First-principles data

When Mg1 Nb1 Pd6 (#123) is calculated with DFT-r2SCAN, the average interband ε_2 from 800 to 2500 nm is 29.9, the mean absorption cross section per unit volume of a small sphere in water at wavelengths from 700 to 1350 nm is 2.6 μm² per μm³ and the mean absorption cross section per unit volume of a small sphere in water at wavelengths from 400 to 700 nm is 9.4 μm² per μm³.
We ran r2SCAN+rVV10 on Li1 Se4 Zn3 (#121) and found that its theoretical E_g is 0.00 eV.
We ran DFT-HSE06 on Cu2 Se2 Si1 Te2 Zn1 (#1) and found that its total magnetic moment per atom is 0.00 μ_B/atom.
We ran r2SCAN+rVV10 with independent particles and HSE06's gap, where absorption reaches 1 per μm on alpha-Zn2V2O7 (gap: HSE06, wavelength: 589, thickness: 500) (remark: by direct transitions alone, 0.15 eV above the indirect gap) and found that its absorption onset (α = 1 μm⁻¹) is 4.10 eV.
We ran r2SCAN+rVV10 on F6 Pd1 Rb2 (#186) and found that its enthalpy of formation is -2.38 eV per atom.
We ran r2SCAN+rVV10 on Sc3NiSn2 (Pnma) and found that its mean atomic volume is 20.9 Å³ per atom.
As measured, AgCd (Pm-3m) has a formation enthalpy of -18 kJ/mol. We ran DFT-r2SCAN on AgCd (Pm-3m) and found that its enthalpy of formation is -0.07 eV per atom.
We ran HSE06+D3 on Cu2ZnGeSe2S2 (Pmn21) and found that its mean atomic volume is 19.6 Å³ per atom.